Calculated properties

crystal	symmetry	case	functional	remark	result	expt.
MnP-type FeAs	Pnma	-	PBE	-	maximum atom-resolved spin moment 0.923 μB	ordered moment 0.5 μB (MnP type, for Fe, double helix magnetic order)
CsRb₂Co₂F₉	P6₃/mmc	-	r²SCAN	-	maximum atom-resolved spin moment 3.190 μB	-
Ti₄CrBi₂	I4/mcm	-	PBE	-	maximum atom-resolved spin moment 0.000 μB	-
CdNi₂P₂O₈	Fddd	-	r²SCAN	-	maximum atom-resolved spin moment 1.700 μB	-
TiIrBr₆	C2/c	-	PBEsol	-	maximum atom-resolved spin moment 1.075 μB	-
Sn2VO4	P42/mbc	-	r²SCAN	-	maximum atom-resolved spin moment 1.080 μB	-
Li₂Hf₂MnF₁₄	C2/m	-	PBE+U	-	maximum atom-resolved spin moment 3.340 μB	-
CaZrV₂O₈	I4̄m2	-	PBE+U	-	maximum atom-resolved spin moment 0.000 μB	-
Ni4VGeO8	Imm2	-	PBE+U	-	maximum atom-resolved spin moment 1.780 μB	-
NiCl₂	-	ultrathin sheet, biaxially strained in plane by +1.2%	r²SCAN	-	maximum atom-resolved spin moment 1.602 μB; strain energy 2.254 meV atom⁻¹; avg. in-plane σ2D (tension > 0) 0.845 N/m	-
NiAs-type CrTe	-	uniaxially strained by +2% along [112̄0]	HSE06	-	maximum atom-resolved spin moment 3.918 μB	unstrained CrTe (NiAs type, P63/mmc): ordered moment 2.45 μB (for Cr)
KNiZn₃F₉	P6̄c2	-	PBE+U	-	maximum atom-resolved spin moment 1.850 μB	-
NbFe₂As₁₂	C2/c	-	PBE	-	maximum atom-resolved spin moment 0.000 μB	-
MnZrO3	R-3	-	PBE+U	-	maximum atom-resolved spin moment 4.634 μB	-
pyrochlore Y₂Mn₂O₇	-	-	PBE+U	-	maximum atom-resolved spin moment 3.100 μB	-
KFeP3O9	R3	-	r²SCAN	-	maximum atom-resolved spin moment 3.680 μB	-
Sr2HfFeO6	Fm-3m	-	r²SCAN	-	maximum atom-resolved spin moment 1.736 μB	-
GdInO₃	C2/m	using the GdGaO₃ cell parameters	PBE	-	maximum atom-resolved spin moment 6.762 μB	-
BaMnSb₂	I4/mmm	under uniaxial strain of +1.5% in the [110] direction, other dimensions fixed	PBEsol	-	maximum atom-resolved spin moment 3.648 μB; strain energy 1.699 meV atom⁻¹; uniaxial stress (tension positive) 1.256 GPa	BaMnSb2 (I4/mmm): ordered moment 3.95 μB (for Mn, at 4 K, by neutron diffraction, on a single crystal)
CrGaS₂Cl₂	-	ultrathin sheet	RPBE	-	maximum atom-resolved spin moment 3.096 μB	-
RbFeF₄	P4/mmm	-	PBEsol+U	-	maximum atom-resolved spin moment 4.387 μB	-
Ca₂MnO₃F	P4/nmm	-	r²SCAN	-	maximum atom-resolved spin moment 3.650 μB	-
YBi₂FeO₆	R3	-	rSCAN	-	maximum atom-resolved spin moment 4.090 μB	-
LiFeAsO₄	Pnma	using the LiFePO₄ cell parameters	LDA	-	maximum atom-resolved spin moment 3.557 μB	-
Li₄Fe₂OF₈	Cc	-	PBE+U	-	maximum atom-resolved spin moment 4.340 μB	-
Cs2NaCoF6	R-3m	-0.5% biaxial strain in the (0001) plane	r²SCAN+rVV10	-	maximum atom-resolved spin moment 3.115 μB; strain energy 0.209 meV atom⁻¹; mean in-plane stress σ∥ (positive = tensile) -0.410 GPa	-
CaFeSi₂O₆	C2/c	uniaxially strained by -2.25% along [001]	PBEsol+U	-	maximum atom-resolved spin moment 3.678 μB	-
Cd4Mn7CoO16	P-4m2	-	r²SCAN	-	maximum atom-resolved spin moment 4.220 μB	-
Y₅Co₅Ga	Cmcm	-	PBE	-	maximum atom-resolved spin moment 0.000 μB	-
Ba₂ZrMoO₆	Fm3̄m	uniaxially strained by -1.2% along [111]	PBEsol	doubtful	maximum atom-resolved spin moment 0.400 μB	-
Ti₄Ni₇Ge₆	Im3̄m	-	PBE	-	maximum atom-resolved spin moment 0.217 μB	-
Ti₄CrC₅	R3̄m	-	PBE	-	maximum atom-resolved spin moment 0.319 μB	-